Calculated properties

| compound | space group | system | expt. | theory | remark | result |
|---|---|---|---|---|---|---|
| Ag8MoSb7S8 | No. 1 | - | - | r2SCAN+rVV10 | the magnetic order is undecided | largest atomic moment 0.96 μB; magnetisation 0.02 T; size of the spin polarisation at Fermi level 21 %; lead of parallel spins over the best other order 0.0 meV per magnetic atom |
| K2CuTaSe4(012) surface | No. 70 | - | - | DFT-r2SCAN | - | surface energy 0.18 J/m² |
| Li3ScO3(10-10) surface | No. 148 | - | - | r2SCAN+rVV10 | about 1.6 eV more on a face of like energy | semilocal ionisation energy 4.54 eV; semilocal electron affinity -0.69 eV |
| Te2O5 | P21 | interstitial H | - | the study of a defect in DD-RSH-CAM (with r2SCAN+rVV10's lattice and size correction) | - | defect's acceptor level by DD-RSH-CAM, above the valence-band top 3.10 eV; defect's deepest level by DD-RSH-CAM, from the nearer band edge 1.48 eV; interstitial hydrogen's donor level below the conduction-band bottom, by DD-RSH-CAM 1.48 eV; formation energy of interstitial H⁺ at the valence-band top, from H2 gas, by DD-RSH-CAM -2.87 eV |
| Sr4Ca11TiO16 | No. 139 | - | - | r2SCAN0 | - | calculated band gap 2.97 eV |
| MnAl2 | Immm | no spin | - | DFT-r2SCAN | - | calculated band gap 0.00 eV |
| Zn5Se4S | No. 82 | - | ZnS0.2Se0.8 (P63mc): band gap = 2.84 eV (nanostructure, UV-vis absorption edge) | DFT-r2SCAN | - | calculated band gap 2.01 eV |
| Pa15ZrN16 | Im-3m | - | - | DFT-r2SCAN | - | magnetic moment 0.00 μB per atom |
| Sr15CuGe16O48 | I4mm | - | - | DFT-r2SCAN | - | density 6.23 g/cm³; energy above competing phases 107 meV/atom; cohesive energy 5.21 eV/atom |
| HfTi3O8 | No. 13 | Au-on-Ti substitution | - | the study of a defect (r2SCAN, against HSE06's band edges) | - | defect's formation energy in mid-gap, under the growth that favours it 2.98 eV; defect's formation energy in mid-gap on its cheapest site, under the growth that favours it 2.98 eV |
| MnRuAs(10-11) surface | No. 189 | - | - | DFT-r2SCAN | - | surface energy 1.42 J/m² |
| Cu2CdSiTe2S2 | Fmm2 | (113) surface | - | DFT-r2SCAN | - | surface energy 0.35 J/m² |
| Hf3Mo2N3 | I4/mmm | - | - | DFT-r2SCAN | - | formation energy -1.48 eV per atom |
| Zr3N | P63/mmc | (10-16) surface | - | DFT-r2SCAN | - | surface energy 1.88 J/m² |
| La3PtSn3(001) surface | No. 59 | - | - | DFT-r2SCAN | - | surface energy 0.53 J/m² |
| Li5Sn2 | No. 166 | - | formation enthalpy = -282 kJ/mol, or -0.417 eV/atom (δ) | DFT-r2SCAN | - | formation energy -0.44 eV per atom |